Computed values

Q: What does r2SCAN+U give for the (010) surface of NiNb2O6 (Pbcn)?
A: The specific surface energy is 1.09 J m-2.

Q: What does HSE06+D3 give for tetragonal LiOH (P4/nmm, tetragonal)?
A: The HSE06 maximum zone-center phonon frequency without the non-analytical term correction is 3919 cm⁻¹, the relative contribution of the most intense peak to the total infrared intensity at the HSE06 level is 45 %, the IR intensity of the strongest mode (HSE06) is 470 km/mol per formula unit, the summed intensity of all IR-active modes per unit volume with the HSE06 hybrid functional is 42.42 km/mol per Å³ and the position of the strongest IR peak (HSE06) is 339 cm⁻¹.
Experimentally, it has a highest zone-centre phonon of 3678 cm⁻¹ (powder, infrared absorption).

Task: estimate the r2SCAN result for a (001)-oriented orthorhombic Nb₆Si₅ surface (Ibam, orthorhombic).
Answer: work function Φ 3.56 eV

Task: estimate the r2SCAN+U result for orthorhombic MnAlGeO₅ (Pnnm, orthorhombic).
Answer: ρ 4.00 g/cm³ and formation energy ΔE_cp relative to the most competing phases -5 meV per atom

Q: What does DD-r2SCANH with spin-orbit coupling give for monoclinic Na₂MgGeO₄ (Pc, monoclinic)?
A: The smallest vertical gap relative to the band gap E_g, both from DD-r2SCANH is 0.10 eV.

Q: What does r2SCAN, for the best-conducting or the mean polarisation give for tetragonal Nb₂Te (P4/nmm, tetragonal) (remark: above a zero of ε1 at 0.55 eV that is too damped to count)?
A: The first plasmon energy E_p (best-conducting or mean polarisation) is 19.67 eV.

Q: What does r2SCAN give for hexagonal ThPtAl (P-62m, hexagonal)?
A: The atomic volume is 21.3 Å³ per atom.

Q: What does time-dependent r2SCAN give for monoclinic V₃S₄ (C2/m, monoclinic)?
A: The energy of the dominant peak in the electron energy-loss spectrum from time-dependent DFT is 22.6 eV.

Q: What does r2SCAN give for tetragonal Sc₂FeCo₅B₂ (P4/mbm, tetragonal)?
A: The incompressibility is 191 GPa.

Task: estimate the Boltzmann equation in r2SCAN+rVV10, with Se's mass set to 127 result for tetragonal AgCu₂TaSe₄ (P-42m, tetragonal) (temperature: 300, mass of: Se, mass: 127.0).
Answer: wave-like tunneling fraction of the lattice thermal conductivity at 300 K from the Boltzmann transport equation in r2SCAN with the mass of one element altered 2.00 %, four-phonon contribution to the total scattering rate of heat-carrying phonons at 300 K with one element's mass modified (BTE, r2SCAN) 17.0 %, mean free path Λ_50 at which the normalized cumulative κ_lat reaches 0.5 (r²SCAN BTE, one element's mass modified, T = 300 K) 73.3 nm, lattice thermal conductivity along the a axis at 300 K from the Boltzmann transport equation in r2SCAN with the atomic mass of one element changed 3.61 W/m·K, b-direction κ_ph at 300 K from the Peierls–Boltzmann equation at the r²SCAN level, with one element assigned a different atomic mass 3.61 W/m·K and c-axis lattice thermal conductivity at 300 K from the Boltzmann transport equation in r2SCAN with the atomic mass of one element altered 2.29 W/m·K

Task: estimate the r2SCAN result for ilmenite-type ZnTiO3 (R-3).
Answer: ρ 5.20 g/cm³, formation energy ΔE_cp relative to the most competing phases 9 meV per atom and cohesive energy E_c 5.59 eV atom⁻¹
In the lab, it shows a density of 5.16 g/cm³.

Q: What does an independent-particle absorption spectrum (r2SCAN, shifted to G0W0's gap) give for orthorhombic MgGa₂SiN₄ (Pmn2₁, orthorhombic) (remark: by direct transitions alone, 0.12 eV above the indirect gap)?
A: The E(α = 1 μm⁻¹) is 5.06 eV.

Q: What does r2SCAN give for trigonal Hf₆O₂N (P-31m, trigonal)?
A: The incompressibility is 188 GPa.

Task: estimate the r2SCAN result for triclinic Ti₂V₂O₇ (P-1, triclinic).
Answer: formation enthalpy -3.01 eV atom⁻¹

Task: estimate the HSEsol result for antifluorite Mg₂Si.
Answer: formation enthalpy -0.19 eV atom⁻¹
Experiment gives it a formation enthalpy of -63.59 kJ/mol (cubic).

Task: estimate the HSE06+D3 result for tetragonal MgHgSn₂P₄ (I-4, tetragonal).
Answer: atomic volume 24.1 Å³ per atom

Q: What does r2SCAN give for hexagonal Ni₂Ge (P6₃/mmc, hexagonal)?
A: The formation enthalpy is -0.23 eV atom⁻¹.
In experiments on Ni2Ge (Pnma), the formation enthalpy is -110.1 kJ/mol.

Q: What does r2SCAN give for monoclinic FeSb₄ (C2/m, monoclinic)?
A: The max. atomic moment is 2.29 μB, the spontaneous magnetization is 0.00 T, the spin polarization ratio at the Fermi energy (absolute value) is 0.00 % and the energy by which FM order is favored over the best competing order is -7 meV per magnetic atom.

Q: What does HSE06 give for monoclinic AgZn₂GaTe₄ (Cm, monoclinic)?
A: The calculated energy band gap is 0.60 eV.

Task: estimate the r2SCAN result for Zr3WN6 (Iba2).
Answer: total magnetic moment per atom 0.00 Bohr magnetons per atom

Q: What does r2SCAN+rVV10 give for SrTi2Bi2O (P4/mmm)?
A: The total magnetic moment per atom is 0.00 Bohr magnetons per atom.

Task: estimate the BSE on r2SCAN result for Ca2(CN2)F2 (P-3m1).
Answer: nitrogen K-edge XANES linear dichroic signal 7.21 Mb and energy of the first N K-edge peak below the conduction band minimum (BSE) 2.6 eV

Task: estimate the AMSET without the carriers' screening of phonons (r2SCAN's bands fitted to HSE06's, with spin-orbit coupling) result for Li2HgGeO4 (I-42m).
Answer: Fröhlich scattering fraction for electrons in the impurity-free crystal at 600 K 96 %, ratio of the maximum n-type power factor along the best axis to the worst-axis power factor at the same carrier concentration (AMSET, 600 K) 1.1, (S²σ)_max along the best-performing axis (n-type, T = 600 K, AMSET) 2.0 μW/(cm K²), electrical conductivity at an electron concentration of 10¹⁹ cm⁻³ and 600 K (AMSET) 24 S/cm and AMSET-calculated mobility at 600 K for an electron concentration of 10¹⁹ cm⁻³ 15 cm²/Vs

Task: estimate the HSE06 result for Sr2GeO4 (P21/c).
Answer: calculated energy band gap 5.49 eV

Task: estimate the r2SCAN result for a (20-21)-oriented hexagonal Hf₄GaC₂ surface (P6₃/mmc, hexagonal).
Answer: work function Φ 3.62 eV

Q: What does r2SCANh give for rhombohedral Na₂Nb₄O₁₁ (R-3c, rhombohedral)?
A: The atomic volume is 11.9 Å³ per atom.
As measured, Na2Nb4O11 (C2/c) has a volume of 12.01 Å³/atom (diffraction).

Task: estimate the r2SCAN+rVV10 result for LaCoGe3 (I4mm).
Answer: atomic volume 18.4 Å³ per atom
Experiment gives LaCoGe3 (I4mm) a volume of 18.67 Å³/atom (diffraction).

Q: What does r2SCAN+rVV10 give for cubic Sc₃InO (Pm-3m, cubic)?
A: The ρ is 5.11 g/cm³, the formation energy ΔE_cp relative to the most competing phases is -34 meV per atom, the cohesive energy E_c is 5.28 eV atom⁻¹ and the N(E_F) is 0.64 per eV per atom.

Task: estimate the the bands' velocities (r2SCAN, with PBEsol's spin-orbit correction) result for orthorhombic Ca₂NiRhSn₂ (Pmc2₁, orthorhombic).
Answer: plasma frequency (r2SCAN, with any SOC correction) 3.08 eV

Q: What does r2SCAN+U give for rhombohedral Ce₃VO₆ (R-3, rhombohedral)?
A: The formation enthalpy is -3.45 eV atom⁻¹.

Task: estimate the r2SCAN with independent particles and HSE06's gap, where absorption reaches 1 per μm result for CdGeP₂ chalcopyrite.
Answer: E(α = 1 μm⁻¹) 1.89 eV

Q: What does r2SCAN give for trigonal PbSi₃O₈ (P3₂21, trigonal)?
A: The atomic volume is 14.0 Å³ per atom.